Calculations on Ga2In7ZnON9 (space group Cm) with r2SCAN with the gap of HSE06, with independent particles yield a film's extinction coefficient k at 193 nm of 1.13 and a film's refractive index n at 193 nm of 2.33. With r2SCAN+U, we obtain for the (10-14) facet of tungsten(VI) oxide (WO3) (space group R3) a surface energy of 0.61 J/m2. Calculations on WSiO5 (space group P4/n) with r2SCAN yield a computed band gap of 3.49 eV. With DD-RSH-CAM, we obtain for lithium aluminum oxide (LiAlO2) (space group P-4m2) a computed band gap of 9.07 eV. Calculations on HgAg2O2 (space group P21/c) with r2SCAN+rVV10 yield a computed band gap of 0.97 eV. Experiment gives MgB4 (Pnma) a volume of 9.04 Å³/atom (diffraction). Calculations on magnesium tetraboride (MgB4) (space group P6/mmm) with r2SCAN+rVV10 yield a volume of 8.5 Å³/atom. With r2SCAN+rVV10, we obtain for TiNbTe (space group P4/nmm) an energy above competing phases of 71 meV/atom and a states at Fermi level of 0.78 per eV per atom. Calculations on BiMgO4B (space group Pnma) with HSE06 yield a volume of 11.4 Å³/atom.